Simulation summary

With r²SCAN, we obtain for Zr$_{2}$S$_{3}$ in #12 (-2.25% axial strain in the [100] direction) a calculated band gap of 0.00 eV.
Calculations on CrIr5 in Cmmm (spins 120° spiral) with WC yield a calculated band gap of 0.00 eV.
Calculations on Be$_{2}$PbS$_{3}$ in #164 with HSE06 yield a calculated band gap of 0.00 eV.
With rSCAN, we obtain for CrB-type NbB in Cmcm (+2.25% biaxial strain in the (001) plane, other dimensions held) a calculated band gap of 0.00 eV. Measurements on unstrained NbB (B_f, Cmcm) find a band gap of 0 eV (a metal, no gap).
Calculations on Cu$_{4}$FeSi$_{2}$S$_{7}$ in #5 with HSE06 (remark: not the ground state) yield a calculated band gap of 2.39 eV.
Calculations on Hf$_{2}$Sn$_{3}$Se$_{10}$ in #12 (biaxial ε$_{∥}$ = +1.5%, (001) plane) with HSE06+D3(BJ) yield a calculated band gap of 0.53 eV.
Calculations on Sc$_{4}$Mn$_{4}$PbSi$_{3}$ in #107 (magnetic ordering: ferromagnetic) with r²SCAN yield a calculated band gap of 0.00 eV.
Calculations on Ga$_{2}$AlP$_{3}$ in #8 (biaxial ε$_{∥}$ = +2%, (010) plane) with GGA-PBEsol yield a calculated band gap of 1.17 eV.
Calculations on beta-tin (uniaxially strained by +2.4% along [001], zero transverse strain) with r²SCAN yield a calculated band gap of 0.00 eV. In the lab, unstrained Sn (I41/amd) shows a band gap of 0 eV (a metal, no gap).
With LDA, we obtain for MoCu5 in Cmmm (on the lattice of MoIr5) a calculated band gap of 0.00 eV.
Calculations on Sr$_{2}$Mg$_{2}$SiGe in #26 with r2SCAN+D3(BJ) yield a calculated band gap of 0.24 eV.
With LDA, we obtain for ZrSn$_{3}$S$_{7}$Te in #156 (-1.6% axial strain in the [1$\bar{1}$00] direction) a calculated band gap of 0.00 eV.
Calculations on CdI2-type vanadium ditelluride (magnetic ordering: ferromagnetic) with HSE06+D3(BJ) yield a calculated band gap of 0.00 eV.
With HSE06, we obtain for vanadium dioxide in #12 (remark: doubtful) a calculated band gap of 0.52 eV. Measurements on VO2 (P21/c) find a band gap of 0.6 eV (298 K).
With MGGAC, we obtain for Ca$_{4}$Bi$_{2}$O in #139 (+1% axial strain in the [100] direction) a calculated band gap of 1.52 eV.
With HSE06+D3(BJ), we obtain for C$_{2}$H$_{3}$AuClN in #11 a calculated band gap of 4.58 eV.
With HSE06, we obtain for Cu$_{3}$HgZn in #15 a calculated band gap of 0.00 eV.
Calculations on cadmium selenide in #166 with GLLB-SC yield a calculated band gap of 1.32 eV. In the lab, CdSe (phase not stated) shows a band gap of 1.7 eV (bulk macrocrystals).
With PBEsol+SOC, we obtain for GdAlH$_{6}$ in #166 (in the unit cell of PrAlH$_{6}$) a calculated band gap of 1.29 eV.
Calculations on Ag$_{2}$PbSnO$_{4}$ in #187 (pressure: 6 GPa) with GGA-PBEsol yield a calculated band gap of 0.00 eV.
Calculations on Cd$_{5}$S$_{2}$Se$_{2}$Te in #12 with HSE06 yield a calculated band gap of 0.00 eV.
Calculations on Sr2BiSbO4BrCl in Pm (at 8 GPa) with HSE06 yield a calculated band gap of 4.32 eV.
Calculations on Pt$_{2}$Ag$_{3}$ in #166 with LDA yield a calculated band gap of 0.00 eV.
Calculations on C14H14I6Sn in Cc (at 3 GPa) with r2SCAN+rVV10 yield a calculated band gap of 0.54 eV.